O3SrTi [No. 38], ε_[100] = -0.8%, uniaxial by GW (G0W0@PBE) (remark: doubtful: the cell may not be fully relaxed) → theoretical smallest direct gap 3.926 eV; vs measured: unstrained O3SrTi (cubic perovskite, Pm-3m): smallest direct gap 3.75 eV (Γ-Γ)
LiSrIn3P4 [P-43m] by DFT-PBE → average volume per atom 27 A^3/atom
CdSe, sheet by DFT-PBEsol → average nearest-neighbor distance ⟨dNN⟩ 2.737 Å, thickness t measured between outermost atomic centres 3.246 Å, cell length a 3.876 Å, avg. NN distance at the Cd site (3 neighbors) 2.771 Å
simple cubic Bi [Pm-3m] by r2SCAN+D3(BJ) → DOS within ~0.2 eV of EF 0.539 states/eV per atom
S2SeSn3 [No. 10] by DFT (LDA) → average volume per atom 24 A^3/atom
Al2Hg2Li [No. 129] by DFT-PBEsol → average volume per atom 21 A^3/atom
TiNbMoSi6 [P2], +2.4% biaxial strain in the (001) plane, other dimensions held by DFT-PBEsol → DOS within ~0.2 eV of EF 0.343 states/eV per atom, strain energy per atom 22.51 meV atom⁻¹, average in-plane normal stress (+ tensile, − compressive) 10.52 GPa
AuSe2Tl [No. 119], fixed AgTlSe2 cell by DFT-r2SCAN → average nearest-neighbor distance ⟨dNN⟩ 2.718 Å, avg. NN distance at the Au site (4 neighbors) 2.523 Å
Fe2K2O13Ta4 [No. 12] by PBE+U → theoretical gap between occupied and unoccupied bands at the sampled k-points (may overestimate the band gap, reported as 0 below 0.1 eV) 2.32 eV
ordered ZnS0.5Se0.5 [No. 156], +1.5% biaxial strain parallel to (0001) by DFT (LDA) → average volume per atom 21 A^3/atom
SiGe [Pmna], -3% biaxial strain in the (001) plane by PET-MAD-S 1.6 (machine-learned potential) (remark: without LO-TO splitting) → maximum zone-center phonon frequency (no LO-TO splitting) 512 cm^-1; vs measured: Si0.5Ge0.5 (diamond-type random alloy, Fd-3m): highest zone-centre phonon 490 cm⁻¹ (film, 300 K, Raman scattering)
rhodochrosite (MnCO3) [R-3c], +1.5% shear strain between [0001] and [11-20] by DFT (LDA) (remark: not the ground state) → maximum spin magnetic moment on a single atom 4.822 μB; vs measured: unstrained MnCO3 (calcite, R-3c): ordered moment 5 μB (for Mn)
MgZnO2 [P3m1], +3% biaxial strain in the (0001) plane, other dimensions held by DFT-PBE → theoretical smallest direct gap 1.625 eV; vs measured: MgZnO2 (alloy, P63mc): band gap 4.5 eV (film)
AuIr2Mn [No. 25] by DFT (LDA) (remark: not the ground state) → DOS within ~0.2 eV of EF 1.005 states/eV per atom, ⟨vF⟩ 2.658 10⁵ m/s, spin polarization around the Fermi energy -1.34 %, maximum spin magnetic moment on a single atom 3.462 μB
C3CrTa2 [No. 71], +1% biaxial strain parallel to (001) by DFT-PBEsol → net spin moment 0.3 μ_B/atom
EuPb6Rh6 [No. 63] by PBE+U → average volume per atom 21 A^3/atom
H-BLaO3, ε_[001] = -2%, uniaxial by DFT-PBE → static k value 17; vs measured: unstrained BLaO3 (Pnma): static permittivity 12.5 (ceramic, at microwave frequency)
Br2ClTl3 [No. 187] by DFT (LDA) → average volume per atom 32 A^3/atom
Cr2Tl [No. 139] by DFT-PBE (remark: without LO-TO splitting) → maximum zone-center phonon frequency (no LO-TO splitting) 322 cm^-1
AgPt2Zn [No. 123] by vdW-DF → theoretical bandgap energy 0.0 eV
FeO2Zn [No. 123], fixed CdFeO2 cell by DFT-PBEsol → DOS within ~0.2 eV of EF 0.531 states/eV per atom, ⟨vF⟩ 3.619 10⁵ m/s, spin polarization around the Fermi energy -59.18 %, maximum spin magnetic moment on a single atom 2.749 μB
AlCo2Ni [No. 47] by PET-OMat-S (machine-learned potential) → bulk modulus 169 GPa
Ge4SSnTe4 [No. 160], ε_[11-20] = +1%, uniaxial by rev-vdW-DF2 → strain energy per atom 0.510 meV atom⁻¹, axial stress under uniaxial loading (tensile positive) 0.630 GPa
TaZrC2 [P4/mmm] by DFT-PBE → elastic stiffness constant C13 107.0 GPa, elastic stiffness constant C33 621.6 GPa, elastic stiffness constant C44 179.9 GPa, direction-averaged Drude plasma frequency 6.248 eV, free-carrier plasma energy in the ab plane 6.142 eV, ħω_p,c 6.454 eV